formula, space group, theory, remark, result, experiment
orthorhombic FeLa4Sb2S10, "Pbcm, no. 57", r2SCAN+D4, -, formation energy -1.7 eV/atom, -
burnt lime (CaO), -, PBE+D3, -, volume 14 Å³/atom, volume = 13.91 Å³/atom (diffraction)
hcp yttrium, -, r²SCAN, -, isotropic shear modulus 28.7 GPa; isotropic Young's modulus 69.9 GPa; isotropic Poisson's ratio 0.220; elastic constant C11 83.1 GPa; elastic constant C12 29.1 GPa; elastic constant C13 16.7 GPa, "shear modulus = 25.8 GPa (hcp), Young's modulus = 66 GPa, Poisson's ratio = 0.265 (hcp, production-grade metal), C11 = 77.9 GPa, C12 = 28.5 GPa (hexagonal, single crystal, 298 K, adiabatic), C13 = 20 GPa"
chalcopyrite FeAgSe2, -, HSE06+D3, -, calculated band gap 1.6 eV, band gap = 0.23 eV (chalcopyrite)
rocksalt lead monosulfide, -, BLYP, "negative for an imaginary frequency, so the structure is unstable in this method; without LO-TO splitting", highest zone-center phonon -50 cm-1, "highest zone-centre phonon = 65.04 cm⁻¹ (300 K, zone-centre TO phonon)"
monoclinic SmK3As2S8, "C2/c, no. 15", HSEsol, -, formation energy -1.0 eV/atom, -
monoclinic NbAlCa2O6, "P2_1/c, no. 14", r2SCAN+D4, -, static dielectric constant 23, "static permittivity = 27 (ceramic, at 7.02 GHz)"
orthorhombic VPbO3Cl, "Pnma, no. 62", optB86b-vdW, -, formation energy -2.0 eV/atom, -
orthorhombic samarium scandium oxide (SmScO3), "Pnma, no. 62", HSE06+D3, -, electronic permittivity 4.20, -
monoclinic dirubidium carbonate (Rb2CO3), "P2_1/c, no. 14", HSE06+D3, -, volume 17 Å³/atom, volume = 17.97 Å³/atom (diffraction)
C15 Cu2Mg, -, GGA-PBEsol, -, formation energy -0.1 eV/atom, "formation enthalpy = -34.79 kJ/mol (powder, solution calorimetry in liquid aluminium)"
columbite-type nickel(II) niobate, -, r²SCAN, -, lattice constant a 14.033 Å; lattice constant b 5.685 Å, "a = 14.023, b = 5.677, c = 5.018 Å (columbite, orthorhombic, 300 K, Pbcn setting, powder XRD, on the paper's own axes)"
cotunnite-type strontium dihydride, "Pnma, no. 62", rev-vdW-DF2, -, lattice constant a 6.307 Å; lattice constant b 3.826 Å; lattice constant c 7.270 Å, "a = 6.361, b = 3.857, c = 7.303 Å (293 K, diffraction, on the paper's own axes)"
hexagonal Pd2Ge, -, GGA-PBE, -, lattice constant a 6.763 Å; lattice constant c 3.509 Å, "a = 6.712, c = 3.408 Å (Fe2P type)"
Heusler InMnNi2, -, GGA-PBE, -, magnetic moment 1.1 μB/atom, "saturation moment per atom = 1.11 μB (L21, spontaneous magnetisation at 4.2 or 5 K)"
CsCl-type LuPd, Pm-3m, r²SCAN, -, formation energy -0.9 eV/atom, -